DFT results

| formula | space group | case | method | computed smallest direct gap [eV] | lab value |
|---|---|---|---|---|---|
| InO | #139 | - | M06-HF | 7.811 | - |
| AgScTe2 | #164 | - | r2SCAN | 1.131 | - |
| HgCl | I4/mmm | - | M06-SX | 4.377 | - |
| W2BiKO8 | #82 | constrained to the AgBiW2O8 lattice | r2SCAN | 3.882 | - |
| Al4PAs2Sb | #160 | +3% [0001] uniaxial strain | PBE0 | 1.911 | - |
| GaN | P63/mmc | - | GLLB-SC | 2.665 | GaN (hexagonal, P63mc): band gap 3.44 eV (298 K) |
| PdRb2S2 | #71 | +1% uniaxial deformation along [100], cell otherwise fixed | r2SCAN | 1.756 | - |
| AlAuMg2Te4 | #121 | - | HSE06 | 2.039 | - |
| Mg3ZnSe4 | I-42m | - | r2SCAN+rVV10+SOC | 2.787 | - |
| ordered MgS0.5Te0.5 | #160 | - | DSH | 3.111 | - |
| In5GaAl2O12 | P1 | +3% biaxial strain in the (100) plane, other dimensions held | HSE06 | 3.210 | - |
| Hg2Cd2S3Se | P3m1 | - | GW (G0W0 from r2SCAN) | 0.699 | - |
| 3R-MoTe2 | R3m | at 1.5 GPa | MGGAC | 1.180 | MoTe2 (P63/mmc) at ambient pressure: smallest direct gap 1.03 eV (room-temperature photoluminescence) |
| PbNaSeI | #160 | - | HSE06 | 2.777 | - |
| MgCu2SiOTe3 | Cm | - | HSE06 | 1.022 | - |
| NbAlSr2O6 | #225 | -0.8% [110] uniaxial strain | DD-PBE0 | 5.114 | - |